{"formula": "Ti-Ir-Co-Pt compound TiIrCoPt", "sg": "F-43m, cubic", "xc": "DFT-r2SCAN", "net moment [μB/atom]": 0.45}
{"formula": "MnPdP (manganese palladium phosphide)", "sg": "P-62m, hexagonal", "case": "magnetic moments in a 120° arrangement", "xc": "AM05", "net moment [μB/atom]": 0.00}
{"formula": "UPAs", "sg": "P4/nmm, tetragonal", "xc": "WC", "net moment [μB/atom]": 0.43}
{"formula": "α-Sr2VO4", "sg": "I4/mmm, tetragonal", "case": "ε_biax = -0.75% in the (001) plane", "xc": "DFT-PBEsol", "net moment [μB/atom]": 0.12}
{"formula": "L10 FePt", "xc": "r2SCAN+SOC", "net moment [μB/atom]": 1.76, "experiment": "net moment 1.7 μB/atom"}
{"formula": "RbCuFeTe2 (rubidium copper iron telluride)", "sg": "I-4m2, tetragonal", "xc": "DFT-PBEsol", "remark": "not the ground state", "net moment [μB/atom]": 0.71}
{"formula": "Fe-Ni-Co compound FeNiCo16", "sg": "C2/m, monoclinic", "xc": "DFT-PBEsol", "net moment [μB/atom]": 1.61}
{"formula": "CsPrS2 (cesium praseodymium sulfide)", "sg": "R-3m, rhombohedral", "case": "at 1 GPa", "xc": "HISS", "net moment [μB/atom]": 0.50}
{"formula": "α-O", "sg": "C2/m, monoclinic", "case": "uniaxial ε_[010] = +2%, ε⊥ = 0", "xc": "DFT (LDA)", "remark": "doubtful: a reported test of magnetic order or of stability may not show what is said of it", "net moment [μB/atom]": 1.00}
{"formula": "Ta-W-Co compound TaW4Co4", "sg": "I4/mmm, tetragonal", "case": "in the unit cell of TaW4Mo4", "xc": "r2SCAN+rVV10", "net moment [μB/atom]": 0.90}
{"formula": "NbTi2O6 (niobium titanium oxide)", "sg": "P-31m, trigonal", "xc": "PBEsol+SOC", "net moment [μB/atom]": 0.05}
{"formula": "Mn4ZnGaN2 (manganese zinc gallium nitride)", "sg": "P-6m2, hexagonal", "xc": "DFT-r2SCAN", "net moment [μB/atom]": 1.40}
{"formula": "Ba3Ta2CrO9 (barium tantalum chromium oxide)", "sg": "P-3m1, trigonal", "case": "-1% uniaxial strain parallel to [0001]", "xc": "DFT-r2SCAN", "net moment [μB/atom]": 0.13}
{"formula": "Hf-Mn-Co compound Hf5Mn4Co", "sg": "P4/mmm, tetragonal", "xc": "DFT-HSE06", "remark": "doubtful: it relaxed to a cell whose proportions differ from the given one's by over 8%", "net moment [μB/atom]": 0.81}
{"formula": "Fe2Co3Pd2", "sg": "C2/m", "xc": "HSE12s", "net moment [μB/atom]": 1.88}
{"formula": "Fe-Ti-Ga compound FeTi2Ga2", "sg": "P4/mbm, tetragonal", "case": "ε_biax = -3% in the (001) plane", "xc": "DFT-r2SCAN", "net moment [μB/atom]": 0.24}
{"formula": "rhombohedral BiFeO3", "case": "+2% biaxial strain in (11-20), no Poisson relaxation", "xc": "WC", "net moment [μB/atom]": 0.00, "experiment": "BiFeO3 (perovskite): saturation moment per atom 0.01 μB (in a saturating field, 5 K, weak ferromagnetism of canted antiferromagnet, epitaxial film, SQUID magnetometry)"}
{"formula": "A-Gd2O3", "case": "+3.6% shear deformation between [11-20] and [1-100]", "xc": "PBEsol+SOC", "net moment [μB/atom]": 2.78}
{"formula": "Co-Cu-Al compound CoCuAl3", "sg": "I4mm, tetragonal", "case": "in the unit cell of RuCuAl3", "xc": "DFT-PBEsol", "net moment [μB/atom]": 0.04}
{"formula": "ZrRu2N (zirconium ruthenium nitride)", "sg": "P4/nmm, tetragonal", "case": "in the unit cell of ZrNb2N", "xc": "PBEsol+SOC", "net moment [μB/atom]": 0.12}
{"formula": "tetragonal Rh2CoSb", "xc": "DFT-r2SCAN", "net moment [μB/atom]": 0.55, "experiment": "saturation moment per atom 0.65 μB (tetragonal D0_22 Heusler, single crystal, 2 K, magnetometry)"}
{"formula": "Nb2WReS8 (niobium tungsten rhenium sulfide)", "sg": "Pmm2, orthorhombic", "case": "in the unit cell of Nb2WReSe8", "xc": "rVV10", "remark": "doubtful: two programs disagree under rVV10", "net moment [μB/atom]": 0.06}
{"formula": "TiCr2S6 (titanium chromium sulfide)", "sg": "C2/m, monoclinic", "case": "-0.75% uniaxial strain parallel to [010]", "xc": "rVV10", "net moment [μB/atom]": 0.48}
{"formula": "Mn-Co-Al compound Mn3Co4Al", "sg": "Cmmm, orthorhombic", "case": "+2.25% biaxial strain in (001), no Poisson relaxation", "xc": "DFT-r2SCAN", "net moment [μB/atom]": 1.53}
{"formula": "MoReS4 (molybdenum rhenium sulfide)", "sg": "P-6m2, hexagonal", "xc": "revTPSS", "net moment [μB/atom]": 0.08}
{"formula": "CsKVF2Br4", "sg": "I-4m2", "case": "on the lattice of CsRbVF2Br4", "xc": "MS2", "net moment [μB/atom]": 0.11}
{"formula": "Mn-Sn compound Mn3Sn", "sg": "P6_3/mmc, hexagonal", "case": "at 2 GPa", "xc": "DFT-HSE06", "net moment [μB/atom]": 2.61}
{"formula": "Ti-Cu compound Ti2Cu3", "sg": "I4/mmm, tetragonal", "case": "+0.75% shear deformation between [001] and [100]", "xc": "DFT-HSE06", "net moment [μB/atom]": 0.31}
{"formula": "Pb2MnWO6 (lead manganese tungsten oxide)", "sg": "C2/m, monoclinic", "xc": "DFT-HSE06", "net moment [μB/atom]": 0.50}
{"formula": "Zr4VO3N2", "sg": "R-3m, rhombohedral", "xc": "MS-B86bl", "net moment [μB/atom]": 0.23}
{"formula": "W-Ru-Cu compound WRuCu", "sg": "I4mm, tetragonal", "case": "in the unit cell of NbRuCu", "xc": "DFT-PBEsol", "net moment [μB/atom]": 0.10}
{"formula": "Ho-Co-Cu compound HoCo3Cu2", "sg": "P6/mmm, hexagonal", "xc": "DFT-HSE06", "net moment [μB/atom]": 1.42}